compound  space group  system  functional  cell volume per atom [Å³/atom]  measured
cesium calcium bromide CsCaBr3  P63/mmc, hexagonal  -  PET-OMAD-S (machine-learned potential)  36.2  -
potassium indium sulfide KInS2  R-3m, rhombohedral  biaxial ε∥ = -0.75%, (0001) plane  MACE-MPA-0 (machine-learned potential)  24.3  unstrained KInS2 (C2/c): volume = 27.91 Å³/atom (diffraction)
cesium rubidium iodide Cs2RbI3  I4/mmm, tetragonal  uniaxial strain ε = +1.5% along [001]  MACE-MPA-0+D3(BJ) (machine-learned potential)  54.0  -
Ti-Zn-Sn compound Ti6ZnSn  P-6m2, hexagonal  biaxial ε∥ = -0.5%, (11-20) plane  GGA-PBEsol  16.4  -
Ca-La-Hf compound CaLa2Hf  P-3m1, trigonal  -  GGA-PBE  33.5  -
CaMgAsI  Pmm2, orthorhombic  -  PET-MAD-S 1.6 (machine-learned potential)  36.3  -
hcp Mg  -  P = 3 GPa  PW91  21.3  Mg (P63/mmc) at ambient pressure: volume = 23.24 Å³/atom (diffraction)
hafnium tungsten oxide HfWO5  Amm2, orthorhombic  -  GGA-PBE  14.4  -
Ru-Ni-Ag-Al compound Ru2NiAgAl4  R-3m, rhombohedral  -  SevenNet-0 (machine-learned potential)  13.8  -
WV3Si2Ge2  Pm, monoclinic  -  GGA-PBEsol  13.9  -
hafnium germanide HfGe  Fm-3m, cubic  -  GGA-PBEsol  19.3  -
praseodymium manganese carbide Pr2Mn17C2  C2/m, monoclinic  -  GGA-PBE  12.8  -